Simulation summary

tetragonal intermetallic NbRhCo2 (space group P4/mmm) by DFT-LDA (remark: doubtful: it includes the strain energy of another functional's geometry) => formation energy -0.31 eV/atom
cubic Na2AgAsI6 (space group Fm-3m), at 2 GPa by PET-OMAD-S (machine-learned potential) => mean atomic volume 34.9 Å³/atom
cubic SnSi7 (tin silicide) (space group P-43m) by AM05+SOC (remark: doubtful: it includes the strain energy of another functional's geometry) => formation energy 0.08 eV/atom
hcp Co (space group P63/mmc), at 5 GPa by DFT (PBEsol) => mean atomic volume 10.2 Å³/atom; vs measured: Co (P63/mmc) at ambient pressure: volume 11.07 Å³/atom (diffraction)
orthorhombic CaPbTi2O5Se (space group Amm2) by DFT (PBE) => formation energy -2.41 eV/atom
monoclinic CsMnNiF5 (cesium manganese nickel fluoride) (space group C2/c) by r2SCAN meta-GGA => magnetization M 0.00 μB/atom
monoclinic Hf2ZrSiO8 (space group P2), in the Hf2ZrTiO8 lattice by PBE+U (remark: doubtful) => directional harmonic mean hole mass ⟨1/mh*⟩⁻¹ 4.059 m₀
trigonal LiNi6Ag2F18 (lithium nickel silver fluoride) (space group P321) by PBE+U => formation energy -2.11 eV/atom
NaCl-type AlP by SevenNet-l3i5 (machine-learned potential) (remark: without LO-TO splitting) => top zone-centre optical mode 173 cm^-1; vs measured: AlP (F-43m): zone-centre TO phonon 54.6 meV (300 K)
Mo2Te3S, sheet, +1.2% biaxial strain in its plane by DFT-LDA (remark: doubtful) => E_vac − E_CBM 3.90 eV
BiSbSe3, 2D slab, +2% uniaxial strain along the shortest lattice vector, other dimensions fixed by HSE06@PBE (remark: doubtful) => VBM depth below vacuum 6.03 eV
ScInN2 (space group P4/mmm) by DFT (PBE) => G_VRH 111.5 GPa, modulus of elasticity (Hill average) 275.1 GPa, C11 346.5 GPa, C12 62.86 GPa, C13 114.5 GPa
orthorhombic SiSe2 (space group Ibam), -3.6% [001] uniaxial strain by r²SCAN+D3(BJ) => mean atomic volume 27.1 Å³/atom; vs measured: unstrained SiSe2 (Ibam): volume 28.25 Å³/atom (diffraction)
monoclinic PtPdTe2S2 (space group Pm), (001) biaxial strain, ε = +1.6% by rev-vdW-DF2 => mean atomic volume 21.1 Å³/atom
BiInSeTe2, 2D slab by DFT (PBE) => calculated band gap 0.67 eV
rhombohedral ZrSnPtSe6 (zirconium tin platinum selenide) (space group R3), (0001) biaxial strain, ε = -0.8% by HSE06@PBE => calculated direct band gap 1.799 eV
tetragonal InGa2As3 (indium gallium arsenide) (space group I-4m2) by DFT (PBE) => mean atomic volume 25.7 Å³/atom
monoclinic Sc7AlN8 (scandium aluminum nitride) (space group C2/m), +1% [010] uniaxial strain by DFT (PBEsol) => maximum first-shell N–neighbour separation r_max 2.278 Å, average Poisson strain -0.191 %
Hf3WO8 (space group Pmmm), +1% biaxial strain in the (001) plane by DFT (PBEsol) => maximum first-shell O–neighbour separation r_max 2.633 Å, strain along the (001) plane normal -0.957 %
rhombohedral InAlO3 (indium aluminum oxide) (space group R3c), in the ScAlO3 lattice by DFT (PBE) => mean distance to the closest neighbouring atom 1.923 Å, average distance from the In site to its 6 nearest neighbors 2.196 Å
Pb2ZrTiO6 (space group Pmm2) by BLYP (remark: doubtful: it includes the strain energy of another functional's geometry) => formation energy -2.49 eV/atom
trigonal HfW2MoN4 (hafnium tungsten molybdenum nitride) (space group P-3m1), biaxially strained by +3% in the (10-10) plane, cell otherwise fixed by r2SCAN meta-GGA => mean distance to the closest neighbouring atom 2.234 Å, minimum first-shell coordination distance d_min of Hf 2.316 Å, maximum first-shell Hf–neighbour separation r_max 2.326 Å
trigonal intermetallic Ta2TiCo9 (space group P-3m1), under uniaxial strain of +2.4% in the [0001] direction, other dimensions fixed by SevenNet-l3i5 (machine-learned potential) => strain energy Es 6.687 meV per atom, longitudinal stress in uniaxial tension (+) or compression (−) 7.110 GPa
tetragonal BaMoS4 (barium molybdenum sulfide) (space group I4_1/a), under uniaxial strain of -3% in the [001] direction, other dimensions fixed by TPSS => directional harmonic mean hole mass ⟨1/mh*⟩⁻¹ 1.242 m₀
rhombohedral Ge7Si3 (space group R3m) by PET-OMat-S (machine-learned potential) => mean atomic volume 22.7 Å³/atom
cubic intermetallic Ca3Pb (space group Pm-3m), -1.6% [001] uniaxial strain by DFT (PBEsol) => mean atomic volume 30.9 Å³/atom
Ga2SeTe2, 2D slab, in the Sb2SeTe2 lattice by HSEsol => calculated band gap 0.00 eV
cubic Sr2InVO6 (strontium indium vanadium oxide) (space group Fm-3m) by DFT (PBEsol) => calculated direct band gap 1.738 eV
SiGe (space group Ama2), +2% uniaxial strain along [010], other dimensions held by GFN1-xTB (tight binding) => strain energy Es 3.227 meV per atom, longitudinal stress in uniaxial tension (+) or compression (−) 2.218 GPa
trigonal GeTiCSn (space group P3m1), in the GeSiCSn lattice by DFT (PBE) (remark: doubtful) => density of states within about 0.2 eV of the Fermi energy 0.308 states/eV per atom
epsilon-TiH2 by SevenNet-l3i5 (machine-learned potential) => bulk modulus K 160 GPa; vs measured: bulk modulus 146 GPa (powder, synchrotron X-ray diffraction in a diamond anvil cell to 34 GPa)
tetragonal Cu2NI (space group I-4m2), at 4 GPa by DFT-LDA => a-axis length 3.506 Å, cell parameter along the c axis 11.73 Å, density ρ 6.173 g/cm3, mean distance to the closest neighbouring atom 1.982 Å, minimum first-shell coordination distance d_min of I 2.534 Å, maximum first-shell I–neighbour separation r_max 2.534 Å